Calculated properties

| Formula | Space group | System | Method | Remark | Result | expt. |
|---|---|---|---|---|---|---|
| ordered Al0.5Ga1.5O3 | R3, #146 | -2% biaxial strain in the (0001) plane | PBE | - | out-of-plane strain ε_⊥ for the (0001) orientation 1.331 % | - |
| SiGe | P63/mmc | -2.4% uniaxial strain along [11-20] | LAK | - | computed VBM–CBM gap 0.7 eV | Si0.5Ge0.5 (alloy, amorphous): optical gap = 1.43 eV (film, hydrogenated a-Si,Ge:H, about 50 at.% Ge, magnetron sputtered, Tauc plot) |
| In3GaSe3S | P3m1 | -0.5% biaxial strain in the (0001) plane | GLLB-SC | - | computed VBM–CBM gap 1.2 eV | - |
| W2MoZrS8 | P-6m2 | - | rev-vdW-DF2 | - | mass density 5.932 g cm⁻³; average nearest-neighbor distance ⟨d_NN⟩ 2.455 Å; unit cell dimension a 3.260 Å; cell length c 24.68 Å; mean Zr-site bond distance (CN = 6) 2.515 Å | - |
| WSnAl2O8 | Cm, #8 | - | PBE | - | E_f -2.3 eV atom⁻¹ | - |
| CuBa2TeSe6 | I4/m, #87 | - | PBEsol | - | N(E) within ~0.2 eV of E_F 0.241 states/eV per atom; Voigt–Reuss–Hill shear modulus 13.92 GPa; aggregate Young's modulus Y (VRH) 37.87 GPa; elastic tensor component C11 92.32 GPa; elastic tensor component C12 68.24 GPa; elastic tensor component C13 14.68 GPa | - |
| CuVI2F | C2/m, #12 | at 1.5 GPa | WC | doubtful: differences from other cells or methods may come from unequal k-meshes, smearings or other settings | maximum local spin moment 2.510 μB | - |
| ordered Ta0.25Nb0.75Se2 | P2/m, #10 | - | PBE+D3(BJ) | - | V/N 21 Å^3/atom | - |
| Al3P2As | P-3m1, #164 | +3% biaxial strain in the (0001) plane | LDA | - | computed VBM–CBM gap 0.0 eV | - |
| ordered Ta0.5Nb0.5Ru | P4/mmm, #123 | - | PBEsol | - | N(E) within ~0.2 eV of E_F 0.877 states/eV per atom; Fermi velocity averaged over the Fermi surface 3.953 10⁵ m/s; Voigt–Reuss–Hill shear modulus 87.31 GPa; aggregate Young's modulus Y (VRH) 235.0 GPa; elastic tensor component C11 417.6 GPa; elastic tensor component C12 152.6 GPa | - |
| ordered GaTe0.5S0.5 | Fmmm, #69 | - | HSE06 | - | computed E_g^dir 0.308 eV | - |
| rutile GeO2 | P42/mnm, #136 | started as rutile | rSCAN | - | computed VBM–CBM gap 1.9 eV | band gap = 4.68 eV (rutile, 10 K, optical absorption) |
| Zr2LaKSe6 | P4/mmm, #123 | - | HSE06 | doubtful: the step to a band edge, which was taken from another method's bands, may not hold here | computed E_g^dir 0.895 eV | - |
| SnSi7C8 | P3m1 | +1.2% biaxial strain in the (0001) plane | r2SCAN+SOC | - | computed VBM–CBM gap 1.3 eV | - |
| w-BN | - | - | revPBE | - | electron effective mass 0.42 m_e | - |
| Sn2GeSiO8 | C2 | +1.5% biaxial strain in the (100) plane, other dimensions held | PBEsol | - | strain-induced change in total energy 0.141 meV/atom; mean in-plane normal stress in the tension-positive convention 0.473 GPa | - |